Calculated properties

## Au2Pd3NiIn2 in Amm2
LDA results
remark: doubtful: it includes the strain energy of another functional's geometry
enthalpy of formation: -0.28 eV/atom

## Zn2Pb5S5Se2 in Cm
SCAN results
remark: doubtful: it includes the strain energy of another functional's geometry
enthalpy of formation: -0.62 eV/atom

## UAs in Pm-3m
r2SCAN results
enthalpy of formation: -0.95 eV/atom
observed: UAs (Fm-3m): formation enthalpy = -234.3 kJ/mol (298.15 K, National Bureau of Standards selected thermochemical value)

## SnPbSeTe in I-4m2
mBEEF results
remark: doubtful: it includes the strain energy of another functional's geometry
enthalpy of formation: -0.34 eV/atom

## Sn3Cd3Se5Te in P3m1
PBEsol results
enthalpy of formation: -0.42 eV/atom

## AuLi2 in Immm
LDA results
remark: doubtful: it includes the strain energy of another functional's geometry
enthalpy of formation: -0.47 eV/atom

## Ti2V2C3N in R-3m
HSE06 results
enthalpy of formation: -1.02 eV/atom

## La2CoFeSi4 in Amm2
PET-OMat-S (machine-learned potential) results
enthalpy of formation: -0.69 eV/atom